{"compound": "AlB2-type NbB2", "space_group": "P6/mmm", "expt.": "formation enthalpy = -180 kJ/mol (give or take 0.016, one of five measurements, from −0.60 to −0.85 eV, at 298 K)", "method": "PBE", "heat of formation [eV atom⁻¹]": -0.73}
{"compound": "K4I3Cl", "space_group": "Pm-3m", "method": "PBE+D3(BJ)", "CBM effective mass [m_e]": 0.36}
{"compound": "zinc-blende ZnSe", "space_group": "F-43m", "expt.": "Poisson's ratio = 0.28 (sphalerite, CVD material), longitudinal speed of sound = 4.58 km/s, transverse speed of sound = 2.46 km/s, Debye temperature = 275 K (low-temperature limit)", "method": "LDA", "Poisson's ratio ν_H in the Hill approximation": 0.313, "polycrystalline P-wave velocity [km/s]": 4.521, "transverse sound velocity v_t of the polycrystalline aggregate [km/s]": 2.359, "Θ_D (elastic) [K]": 282.3}
{"compound": "AlRu", "space_group": "R-3m", "expt.": "AlRu (Pm-3m): shear modulus = 106 GPa (polycrystal, experimental column of Table 8), Poisson's ratio = 0.28 (polycrystal, experimental column of Table 8); AlRu (B2, Pm-3m): Young's modulus = 267 GPa", "method": "PET-OMAD-S (machine-learned potential)", "polycrystalline shear modulus in the Voigt-Reuss-Hill approximation [GPa]": 98.94, "isotropic Young's modulus in the Voigt–Reuss–Hill (VRH) scheme [GPa]": 255.6, "C11 [GPa]": 299.7, "C12 [GPa]": 157.2, "C44 [GPa]": 123.2, "Poisson's ratio ν_H in the Hill approximation": 0.292}
{"compound": "B2 CoAl", "space_group": "Pm-3m", "system": "-1% uniaxial strain along [001]", "method": "PBEsol", "remark": "doubtful", "average v_F [10⁵ m/s]": 2.940}
{"compound": "rutile-type MgH2", "system": "+6.75% shear strain between [001] and [100]", "method": "PET-MAD-S 1.6 (machine-learned potential)", "E_strained − E_unstrained [meV/atom]": 5.679, "tangential stress [GPa]": 2.658}
{"compound": "L12 SnPt3", "system": "-1% biaxial strain in the (001) plane", "method": "r2SCAN", "density ρ [g/cc]": 18.06, "nearest-neighbor distance averaged over all atoms [Å]": 2.818, "minimum distance from Sn to its nearest neighbors [Å]": 2.818, "first-shell Sn bond distance (max.) [Å]": 2.850, "lattice strain perpendicular to the (001) planes [%]": 1.276}
{"compound": "Sc2InN3", "space_group": "I4/mmm", "method": "PBE0", "theoretical E_g [eV]": 2.29}